crystal & symmetry & system & method & remark & result & observed \\
\hline
CoCuInSb & Pmn2_1 & - & DFT (PBE) & - & lattice constant a 3.988 Å; lattice constant b 5.101 Å; lattice constant c 7.126 Å; density 8.225 g/cm³; mean distance to the nearest neighbour 2.550 Å; shortest distance from Sb to its first shell of neighbours 2.574 Å & - \\
LiCuIn2Se4 & I-4 & -3.6% biaxial strain in the (001) plane & DFT (PBE) & - & lattice constant a 5.715 Å; lattice constant c 12.39 Å; density 5.054 g/cm³; mean distance to the nearest neighbour 2.487 Å; shortest distance from Se to its first shell of neighbours 2.425 Å; longest distance from Se to its first shell of neighbours 2.634 Å & - \\
HfZrO4 & P-4m2 & (001) in-plane biaxial strain of +2.4% & DFT-LDA & - & lattice constant a 3.632 Å; lattice constant c 5.058 Å; density 8.303 g/cm³; mean distance to the nearest neighbour 2.083 Å; shortest distance from Hf to its first shell of neighbours 2.080 Å; longest distance from Hf to its first shell of neighbours 2.357 Å & - \\
W3ReS8 & Pmm2 & uniaxially strained by +2.4% along [001] & PBE+D3(BJ) & - & lattice constant a 3.127 Å; lattice constant b 12.08 Å; lattice constant c 5.589 Å; density 7.821 g/cm³; mean distance to the nearest neighbour 2.400 Å; shortest distance from S to its first shell of neighbours 2.380 Å & - \\
AuMnSi & F-43m & - & DFT (PBE) & - & lattice constant a 5.998 Å; density 8.618 g/cm³; mean distance to the nearest neighbour 2.597 Å & - \\
MnFePtNi & Pmmm & - & DFT (PBEsol) & not the ground state & lattice constant a 3.626 Å; lattice constant b 3.628 Å; lattice constant c 3.673 Å; density 12.53 g/cm³; mean distance to the nearest neighbour 2.565 Å; shortest distance from Fe to its first shell of neighbours 2.565 Å & - \\
Nb4AsP3 & C2 & uniaxially strained by -2.4% along [010] & DFT (PBE) & - & lattice constant a 4.809 Å; lattice constant b 11.23 Å; lattice constant c 4.809 Å; density 6.901 g/cm³; mean distance to the nearest neighbour 2.539 Å; shortest distance from P to its first shell of neighbours 2.517 Å & - \\
Sr3VMnO8 & R3m & - & DFT (PBEsol) & - & lattice constant a 5.535 Å; lattice constant c 20.11 Å; density 4.636 g/cm³; mean distance to the nearest neighbour 1.873 Å & - \\
FeB-type TiSi & Pnma & - & DFT (PBEsol) & - & lattice constant a 6.455 Å; lattice constant b 3.621 Å; lattice constant c 4.963 Å; density 4.349 g/cm³; mean distance to the nearest neighbour 2.467 Å; shortest distance from Si to its first shell of neighbours 2.391 Å & a = 6.55, b = 3.64, c = 4.99 Å (published cell of synthetic TiSi, on the paper's own axes), density 4.21 g/cm³ (X-ray) \\
SnGeO4 & P21212 & - & DFT (PBE) & - & lattice constant a 4.569 Å; lattice constant b 5.104 Å; lattice constant c 5.625 Å; density 6.464 g/cm³; mean distance to the nearest neighbour 1.945 Å & - \\
Fe2O3 & R-3c & (0001) in-plane biaxial strain of +2% & DFT (PBEsol) & - & lattice constant a 4.806 Å; lattice constant c 12.90 Å; density 6.166 g/cm³; mean distance to the nearest neighbour 1.886 Å; shortest distance from Fe to its first shell of neighbours 1.886 Å; longest distance from Fe to its first shell of neighbours 1.950 Å & unstrained Fe2O3 (hexagonal, R-3c): density 5.24 g/cm³ \\
LiVF5 & C2/c & - & PBE+U & - & lattice constant a 8.075 Å; lattice constant b 7.220 Å; lattice constant c 7.614 Å; β of the conventional cell 118.5 ° & - \\
In5P4As & I-4m2 & (001) in-plane biaxial strain of +0.75% & DFT (PBE) & - & lattice constant a 4.281 Å; lattice constant c 29.74 Å; density 4.710 g/cm³; mean distance to the nearest neighbour 2.600 Å; shortest distance from In to its first shell of neighbours 2.593 Å; longest distance from In to its first shell of neighbours 2.656 Å & - \\
Hf3SnO8 & P-43m & at 10 GPa & DFT-LDA & - & lattice constant a 4.973 Å; density 10.56 g/cm³; mean distance to the nearest neighbour 2.024 Å; shortest distance from O to its first shell of neighbours 1.954 Å; longest distance from O to its first shell of neighbours 2.073 Å; change in volume -3.559 % & - \\
LuOH & Fddd & at 9 GPa & DFT (PBE) & doubtful & lattice constant a 7.111 Å & - \\
Ga3AlO6 & Cm & (001) in-plane biaxial strain of +0.8% & DFT (PBEsol) & - & lattice constant a 12.29 Å; lattice constant b 3.049 Å; lattice constant c 5.743 Å; density 5.274 g/cm³; mean distance to the nearest neighbour 1.840 Å; shortest distance from Ga to its first shell of neighbours 1.827 Å & - \\